With PBEsol, we obtain for spinel Ni2ZnO4 (under biaxial strain of +1% in the (111) plane) a net magnetization of 0.3 μB per atom.
With LDA, we obtain for monoclinic ZnMnTe2 (Cm, no. 8) (under biaxial strain of +1.5% in the (010) plane) a net magnetization of 0.0 μB per atom.
Calculations on hexagonal Mn2Nb (P6_3/mmc, no. 194) with PBEsol yield a net magnetization of 0.0 μB per atom.
With PBE+U, we obtain for MnSb2VO6 (C2/c) a net magnetization of 0.6 μB per atom.
With LDA, we obtain for hexagonal InMn6Sb (P-6m2, no. 187) (alternating spin-up and spin-down (0001) planes) a net magnetization of 0.0 μB per atom.
Calculations on cubic AlNi2Ge (Fm-3m, no. 225) (using the Ni2MnGe cell parameters) with PW91 yield a net magnetization of 0.0 μB per atom.
Calculations on monoclinic SnMnNa2Te4 (Cm, no. 8) with PBE yield a net magnetization of 0.4 μB per atom.
Calculations on orthorhombic TaRuPb2O6 (Pmm2, no. 25) with LDA yield a net magnetization of 0.1 μB per atom.
Calculations on tetragonal Al5NiCo4 (P4/m, no. 83) (under biaxial strain of -1.2% in the (001) plane) with PBE yield a net magnetization of 0.1 μB per atom.
With r2SCAN, we obtain for trigonal SnVS3Se (P3m1, no. 156) (shear strain of +3.6% between the [11-20] and [1-100] directions) a net magnetization of 0.2 μB per atom.
With PBE+U, we obtain for cubic TlMn3O4 (Fm-3m, no. 225) a net magnetization of 1.5 μB per atom.
Calculations on orthorhombic Fe4Ru4La3B6 (Fmm2, no. 42) with r2SCAN yield a net magnetization of 0.2 μB per atom.
With PBEsol, we obtain for CoCu (P-6m2) a net magnetization of 0.8 μB per atom.
Calculations on cubic InNi10Co12Si6 (F-43m, no. 216) with PBE yield a net magnetization of 0.6 μB per atom.
With LDA, we obtain for rhombohedral AgCoW4 (R-3m, no. 166) (using the W4CoCu cell parameters) a net magnetization of 0.0 μB per atom.
Calculations on orthorhombic TiMnKF7 (Cmcm, no. 63) with r2SCAN yield a net magnetization of 0.5 μB per atom.
With LDA, we obtain for tetragonal Al2GaMn2Ge (P4mm, no. 99) a net magnetization of 0.6 μB per atom.
With PBEsol, we obtain for cubic Cu3MgO4 (P-43m, no. 215) a net magnetization of 0.3 μB per atom.
Calculations on CoAlNi (P3m1) with vdW-DF-cx yield a net magnetization of 0.0 μB per atom.
With r2SCAN, we obtain for orthorhombic FeKBO3 (P2_12_12_1, no. 19) a net magnetization of 0.0 μB per atom.
Calculations on tetragonal FeNi (P4mm, no. 99) with LDA yield a net magnetization of 1.4 μB per atom. Experimentally, Fe0.5Ni0.5 (alloy, Fm-3m) has a saturation moment per atom of 1.65 μB (magnetisation).
With PBE+U, we obtain for tetragonal Mn6K2O7 (P4_2/mnm, no. 136) a net magnetization of 0.0 μB per atom.
Calculations on tetragonal Co3Fe (P4/mmm, no. 123) with PBEsol yield a net magnetization of 1.8 μB per atom.
With PBEsol, we obtain for cubic InPr3N (Pm-3m, no. 221) a net magnetization of 1.4 μB per atom.